First-principles data

## Mg<sub>6</sub>NiO<sub>8</sub> (Fm-3m), Ga dopant on a Ni site (Ga<sub>Ni</sub>)
the study of a defect (r2SCAN, against HSE06's band edges, with one trapped carrier's self-interaction removed) results
defect's formation energy in mid-gap, under the growth that favours it: 1.59 eV
defect's formation energy in mid-gap on its cheapest site, under the growth that favours it: 1.59 eV

## Cu2ZnSiTe2Se2 (Fmm2)
DD-r2SCANH with spin-orbit coupling results
computed band gap: 0.8 eV

## CaAs (P-62m)
r2SCAN+rVV10 results
volume: 26 Å³ per atom
observed: volume = 26.39 Å³/atom (diffraction)

## K<sub>3</sub>Bi<sub>2</sub>I<sub>6</sub>Br<sub>3</sub> (P-3m1), (11-20) face
r2SCAN+rVV10 results
remark: perhaps lowered by a distortion
surface energy: 0.1 J/m²